crystal  space group  case  theory  remark  mean atomic volume [Å³/atom]  experimental value
CdZn5SSe5  P3m1  -2.4% uniaxial strain along [11-20]  HSE06 hybrid DFT  -  23.3  -
SiH2Br2  C2/c, No. 15  at 2 gigapascals  PBEsol+D3(BJ)  doubtful: it relaxed to a cell whose proportions differ from the given one's by over 8%  16.8  -
B2 RhAl  Pm-3m  -  TPSS  -  13.3  -
Ti3Ta2NbGe4  Amm2, No. 38  -1% biaxial strain parallel to (001)  PET-MAD-S 1.6 (machine-learned potential)  -  15.9  -
WRe3P6Sb2  Cm, No. 8  -  r2SCAN meta-GGA  -  16.5  -
CdHg5S5Se  P3m1, No. 156  -  Stillinger-Weber (force field)  -  25.6  -
HfZrAl  P63/mmc, No. 194  -  DFT (PBEsol)  -  19.6  -
BaCuZnGe2  I-4m2, No. 119  -  HSE06 hybrid DFT  -  21.0  -
CsCl-type UAs  -  -  HSE06 hybrid DFT  -  22.0  UAs (Fm-3m): volume 23.96 Å³/atom (diffraction)
BaSr2MgTe4  P2/m, No. 10  P2/m configuration, 46% heteroatomic pairs  HSE06 hybrid DFT  -  36.4  -
Nb4Ga2BC  P312, No. 149  -  r2SCAN meta-GGA  -  14.8  -
TiHfN2  R-3m  at 2 GPa  PET-MAD-S 1.6 (machine-learned potential)  -  10.5  -
Ta5Fe  Cmmm, No. 65  treated as non-magnetic  DFT (PBEsol)  -  16.4  -
NbVBr6  Fm-3m, No. 225  at 1 gigapascals  r2SCAN meta-GGA  -  33.8  -
AlBN2  P-6m2, No. 187  -  rev-vdW-DF2  -  12.4  -
Pd5Ni4  Immm, No. 71  ε_[100] = -1%, uniaxial  MEAM (force field)  -  13.2  -
C16H4F6P2S2  P-1, No. 2  -  r2SCAN+D3(BJ)  -  12.3  -
CaTiSeO6  P312  -  r2SCAN meta-GGA  -  12.1  -
Nb12InAl3  Pmmm  +0.75% uniaxial strain along [010]  r2SCAN meta-GGA  -  17.8  -
Sc2FeIr  P4/mmm, No. 123  -  DFT (PBEsol)  -  15.5  -
Sb4Te3  R-3m, No. 166  -  SevenNet-l3i5 (machine-learned potential)  -  33.2  -
Ag2CO3  P21/m  +2% uniaxial strain along [001]  HSE06 hybrid DFT  -  13.7  unstrained Ag2CO3 (P21/m): volume 12.57 Å³/atom (diffraction)
stannite-type Ag2ZnSnS4  -  at 1.5 gigapascals  vdW-DF2  -  24.8  -
Sn3Ge3Si2  R3m, No. 160  -  PET-OMat-S (machine-learned potential)  -  27.3  -
Nb4HgC2As  P-6m2, No. 187  -  PET-OMAD-S (machine-learned potential)  -  14.7  -
Ag2CdSiTe4  Ama2, No. 40  -  DFT (PBEsol)  doubtful: it relaxed to a cell whose proportions differ from the given one's by over 8%  30.7  -
Mo2ZnO4  Fd-3m  -  r2SCAN meta-GGA  -  11.1  -
Mo2Re2S7Se  P3m1, No. 156  at 1 gigapascals  rVV10  -  18.4  -
C4OS5  Pc, No. 7  at 8 gigapascals  rVV10  -  14.1  C4OS5 (Pc) at ambient pressure: volume 18.66 Å³/atom (294 K, diffraction)
Sc4FeZnAlGa  R3m, No. 160  -  DFT (PBEsol)  -  17.3  -
HfSiC2  P63mc, No. 186  -  WC  -  13.1  -
EuOBr  P4/nmm  -  rev-vdW-DF2  -  20.3  volume 20.57 Å³/atom (diffraction)